Calculated properties

Task: estimate the DFT-r2SCAN result for Ru₂SiP (Pmc2₁).
Answer: computed band gap 0.0 eV

Q: What does DFT-r2SCAN give for Ca₂Pt₉B₆ (P6/mmm)?
A: The density is 12.37 g/cm³, the energy above competing phases is 83 meV/atom, the cohesive energy is 5.91 eV/atom and the states at Fermi level is 0.23 per eV per atom.

Q: What does DFT-r2SCAN give for Hf₂BeP₂ (P6₃/mmc)?
A: The density is 9.43 g/cm³, the energy above competing phases is 176 meV/atom, the cohesive energy is 5.64 eV/atom and the states at Fermi level is 0.24 per eV per atom.

Experiment gives CoO (cubic, Fm-3m) a density of 6.43 g/cm³.
Task: estimate the r²SCAN+U+rVV10 result for zincblende CoO.
Answer: density 5.30 g/cm³ and energy above competing phases 28 meV/atom

Task: estimate the DFT-HSE06 result for Na2FeAuAs2 (P-4m2).
Answer: computed band gap 0.4 eV

Task: estimate the r²SCAN+U result for Cu₃VO₄ (I4̄2m).
Answer: volume 11 Å³/atom

In experiments on LiBO2 (P21/c), the volume is 9.26 Å³/atom (diffraction).
Q: What does r²SCANh give for LiBO₂ (R3̄m)?
A: The volume is 10 Å³/atom.

Q: What does r²SCAN+rVV10 give for FrCs₂AgAt₄ (I4̄m2)?
A: The net magnetic moment is 0.0 μB/atom.

Q: What does DFT-r2SCAN give for SrCoIn5 (P4/mmm)?
A: The net magnetic moment is 0.0 μB/atom.

Q: What does DFT-r2SCAN give for Gd₂BeB₂C₂ (Cmmm)?
A: The density is 6.65 g/cm³, the energy above competing phases is 55 meV/atom, the cohesive energy is 6.07 eV/atom and the states at Fermi level is 0.30 per eV per atom.

In experiments on Ba3Mn2O8 (R-3m), the density is 5.25 g/cm³.
Q: What does DFT-PBE give for Ba₃Mn₂O₈ (R3̄m)?
A: The density is 5.20 g/cm³, the energy above competing phases is -125 meV/atom and the cohesive energy is 5.30 eV/atom.

Q: What does DFT-r2SCAN give for NbRhIr2 (P4/mmm)?
A: The formation energy is -0.6 eV/atom.

In the lab, AgTcO4 (I41/a) shows a volume of 13.84 Å³/atom (100 K, diffraction).
Task: estimate the DFT-r2SCAN result for AgTcO₄ (I4₁/amd).
Answer: volume 15 Å³/atom

Task: estimate the DFT-HSE06 result for YCuS₂ (P2₁2₁2₁).
Answer: formation energy -1.6 eV/atom

Q: What does r²SCAN+rVV10 give for TlLaThS₄ (I2₁2₁2₁)?
A: The net magnetic moment is 0.0 μB/atom.

Task: estimate the DFT-r2SCAN result for ordered NiSn₀.₂Si₀.₈ (Cmc2₁).
Answer: density 6.69 g/cm³, cohesive energy 4.93 eV/atom and states at Fermi level 0.253 per eV per atom

Task: estimate the DFT-PBE result for Zn₂Au₂Cr₃O₁₂ (C2).
Answer: formation energy -1.4 eV/atom

Q: What does DFT-r2SCAN give for TaMnGe (P6̄2m)?
A: The volume is 15 Å³/atom.

Task: estimate the DFT-r2SCAN result for Ni₃ZnGa₂ (P3̄m1).
Answer: net magnetic moment 0.0 μB/atom

Task: estimate the DFT-r2SCAN result for Ir₂S₃ (Pbcn).
Answer: computed band gap 1.1 eV

Q: What does r²SCAN+D4 give for (POCl₃)(PO₂Cl₃) (P1)?
A: The density is 1.99 g/cm³ and the energy above competing phases is 108 meV/atom.

When NaOH (P21/m) is measured, the volume is 10.98 Å³/atom (diffraction).
Task: estimate the r²SCAN+D3 result for NaOH (P4mm).
Answer: volume 10 Å³/atom

Task: estimate the DFT-HSE06 result for BiIrF6 (R-3).
Answer: computed band gap 3.5 eV

Q: What does DFT-r2SCAN give for Sr₃La₂Pb₃ (P6₃/mcm)?
A: The net magnetic moment is 0.0 μB/atom.